Zn₅S₂SeTe₂ in No. 8 by Stillinger-Weber (force field) (remark: without LO-TO splitting) => maximum zone-center phonon frequency (no LO-TO splitting) 429 1/cm
Ni₂Mo₂Si₃Ge in No. 99 by PBEsol => ΔE_f -0.22 eV atom⁻¹
RuCo₃Ni₂ in No. 38 by r2SCAN => bulk modulus B 228 GPa
Ti₃V₂N₄ in No. 12, pressure: 16 GPa by SOGGA => atomic volume 9.2 Å³ per atom
NaMg₂Zn₂Bi₃ in No. 166 by PET-MAD-S 1.6 (machine-learned potential) => elastic stiffness c44 11.25 GPa, Poisson's ratio ν_H in the Hill approximation 0.241, polycrystalline longitudinal elastic wave velocity v_l 2.852 km s⁻¹, v_t (polycrystal) 1.665 km s⁻¹, Debye temperature from elastic constants 180.9 K
Al₂SSeTe in No. 1, P1-type order, 52% pairs of dissimilar atoms by r2SCAN50 (remark: doubtful: it includes the strain energy of another functional's geometry) => configurational energy (Cm ordering taken as zero) -12.48 meV atom⁻¹
silver indium selenide in No. 84, [100] axis strained uniaxially by +0.5% by HSE06 => atomic volume 38.5 Å³ per atom; vs expt.: unstrained AgInSe2 (I-42d): volume 27.27 Å³/atom (diffraction)
AuAsSe4 in C2/c by LDA (remark: doubtful: it includes the strain energy of another functional's geometry) => ΔE_f 0.13 eV atom⁻¹
SbO₂IF₈ in No. 14 by HSE06+D3(BJ) => calculated energy band gap 4.97 eV
Si₂H₈NO₂P in No. 14 by HISS => calculated min. direct gap 4.941 eV
Sc₂AsTe in No. 166 by PBEsol => atomic volume 22.1 Å³ per atom
SrNiCuSi in No. 160 by HSE06 (remark: doubtful: it includes the strain energy of another functional's geometry) => ΔE_f -0.38 eV atom⁻¹